Ti2W10Al3Cu in Fmm2 was studied in r2SCAN+D3(BJ)-ATM, where its density of states within about 0.4 eV of the Fermi energy equals 0.739 states/eV per atom. Within DFT (PBEsol), La3TiAl2O9 in P-3m1 (+3% isotropic strain within the (11-20) plane) is found to have a density of states within about 0.4 eV of the Fermi energy of 0.301 states/eV per atom, a spin polarization near the Fermi level of 45.31 %, a max. atomic spin moment m_s of 0.571 μ_B, a strain energy of 18.74 meV atom⁻¹ and an average in-plane stress (σ_xx + σ_yy)/2 (tensile > 0) of 9.379 GPa. Ag2Zn5Al in Pbam (ε_biax = +3% in the (010) plane, all other strains zero) was studied in r2SCAN meta-GGA, where its density of states within about 0.4 eV of the Fermi energy equals 0.292 states/eV per atom and its average in-plane stress (σ_xx + σ_yy)/2 (tensile > 0) equals 4.817 GPa. NbW3S3Se5 in P3m1 (-1% biaxial strain in the (0001) plane) was studied in r2SCAN-L, where its density of states within about 0.4 eV of the Fermi energy equals 0.266 states/eV per atom. ordered Hf0.5Ti0.5ZrO in Pm (ordered Pm structure with 62% unlike-atom pairs) was studied in HSE06 hybrid DFT, where its density of states within about 0.4 eV of the Fermi energy equals 0.249 states/eV per atom. Sc2Re2BC2 in P1 was studied in DFT (PBEsol), where its density of states within about 0.4 eV of the Fermi energy equals 0.391 states/eV per atom. AgSb2Br12 in P-1 (+2.4% isotropic strain within the (001) plane) was studied in HSE06+D3(BJ), where its density of states within about 0.4 eV of the Fermi energy equals 0.209 states/eV per atom. PdFeCoNi in Pmmm (under 3 GPa pressure) was studied in LAK (remark: doubtful: the run may have ended in a false, metastable or unconverged electronic or spin state), where its density of states within about 0.4 eV of the Fermi energy equals 0.711 states/eV per atom, its spin polarization near the Fermi level equals -28.74 % and its max. atomic spin moment m_s equals 3.347 μ_B. Ir2HgGa in P4_2/mmc was studied in DFT-LDA, where its density of states within about 0.4 eV of the Fermi energy equals 0.498 states/eV per atom. Within r2SCAN meta-GGA, In4Al3N2Sb5 in R3m is found to have a density of states within about 0.4 eV of the Fermi energy of 0.117 states/eV per atom. MoSn3S7Te in P3m1 was studied in rev-vdW-DF2, where its density of states within about 0.4 eV of the Fermi energy equals 0.422 states/eV per atom. Al6PSb5 in Pmmm (at 6 GPa) was studied in DFT (PBEsol), where its density of states within about 0.4 eV of the Fermi energy equals 0.458 states/eV per atom. Within vdW-DF3-opt2, ordered WTiS0.5Te3.5 in P3m1 is found to have a density of states within about 0.4 eV of the Fermi energy of 0.448 states/eV per atom. Within N12, Ge2Si3C2 in R3m (under 3 GPa pressure) is found to have a density of states within about 0.4 eV of the Fermi energy of 0.144 states/eV per atom. NiPdZn10 in Imm2 (uniaxial strain ∥ [010]: +2.25%) was studied in HSE06 hybrid DFT, where its density of states within about 0.4 eV of the Fermi energy equals 0.241 states/eV per atom, its strain energy equals 2.766 meV atom⁻¹ and its uniaxial stress (tension positive) equals 2.984 GPa. Within vdW-DF-C09, Ag12In3Au in Im-3m is found to have a density of states within about 0.4 eV of the Fermi energy of 0.273 states/eV per atom. Within DFT-LDA, BiSb3S3 in R-3m (+2% biaxial strain in the (0001) plane) is found to have a density of states within about 0.4 eV of the Fermi energy of 0.115 states/eV per atom. Within r2SCAN meta-GGA, YNi3 in R-3m is found to have a density of states within about 0.4 eV of the Fermi energy of 0.809 states/eV per atom, a spin polarization near the Fermi level of -31.84 % and a max. atomic spin moment m_s of 0.347 μ_B. When it is measured, the ordered moment is 0.073 μB (for Ni, neutron diffraction). Zn5Ir6Al in Immm was studied in mBEEF, where its density of states within about 0.4 eV of the Fermi energy equals 0.716 states/eV per atom. Within TM, Zr3PdSi3 in C2/m is found to have a density of states within about 0.4 eV of the Fermi energy of 0.454 states/eV per atom. Within r2SCAN meta-GGA, pyrite-type platinum dibismuthide is found to have a density of states within about 0.4 eV of the Fermi energy of 0.347 states/eV per atom. Within r2SCAN meta-GGA, Fe9Al2Pt in P-3m1 is found to have a density of states within about 0.4 eV of the Fermi energy of 0.666 states/eV per atom, a spin polarization near the Fermi level of -55.45 %, a C11 of 254.0 GPa, a C12 of 148.5 GPa, a C13 of 94.68 GPa and a C33 of 253.1 GPa. Within optB88-vdW, ordered Mo0.5W0.5Pt2Si3 in Pm (-1% isotropic strain within the (001) plane) is found to have a density of states within about 0.4 eV of the Fermi energy of 0.220 states/eV per atom. Zr4HfWN6 in C2/m was studied in HSE06 hybrid DFT, where its density of states within about 0.4 eV of the Fermi energy equals 0.231 states/eV per atom.